Simulation summary

NaTiS2, (11-20) film, about 10 Å thick, with Ag for the outermost Na / r2SCAN / WF 4.44 eV
pyrite-type SiN$_{2}$, Si-site Ge (GeSi), 1 out of 8 / r2SCAN (remark: doubtful) / substitution energy 2.65 eV
GaGeTe (gallium germanium telluride) in C2/m, no. 12 / rev-vdW-DF2 / lattice parameter along the a axis 7.092 Å / unit cell dimension b 4.105 Å / c lattice constant 11.87 Å / ρ 5.292 g/cm3 / mean nearest-neighbour distance 2.532 Å / average distance from Te to its 3 nearest neighbors 2.690 Å; vs experimental value: GaGeTe (rhombohedral, R-3m): density = 5.3 g/cm³ (directly measured, below X-ray density)
Eu2Rh2Al8SiGe3 in I4mm / PBEsol / volume per atom 18.0 Å³/atom
K3YCl6 in R-3 / PBEsol / lattice parameter along the a axis 7.755 Å / c lattice constant 18.45 Å
BaNb$_{7}$O$_{9}$ in P4/mmm, no. 123 / LDA / density of states within about 0.4 eV of the Fermi energy 0.286 states/eV per atom
CaMg$_{3}$Bi$_{3}$ in R$\bar{3}$, no. 148 / HISS / density of states within about 0.4 eV of the Fermi energy 0.443 states/eV per atom
WMoRh2 in Pmm2, neutral W-on-Rh antisite (site 2 of 2), 32-atom cell / HSE06 / density of states within about 0.4 eV of the Fermi energy 0.634 states/eV per atom
Ti$_{2}$V$_{2}$C$_{3}$ in C2/m, no. 12, (010) slab, 4.5 Å thick film / HSE06 (remark: doubtful: it includes the strain energy of another functional's geometry) / surface energy 3.58 J m-2
ZrMn$_{6}$AlInSn$_{4}$ in P$\bar{6}$m2, no. 187 / BEEF-vdW (remark: doubtful: it includes the strain energy of another functional's geometry) / heat of formation -0.07 eV per atom
Heusler ZrAu$_{2}$In / r2SCAN / lattice parameter along the a axis 6.770 Å; vs experimental value: a = 6.73 Å (diffraction)
D024 TiPd$_{3}$ in P6$_{3}$/mmc, no. 194 / vdW-DF3-opt2 (remark: doubtful: the average over energy may be far from the value at the Fermi level itself, and can even change the other way) / density of states within about 0.4 eV of the Fermi energy 0.524 states/eV per atom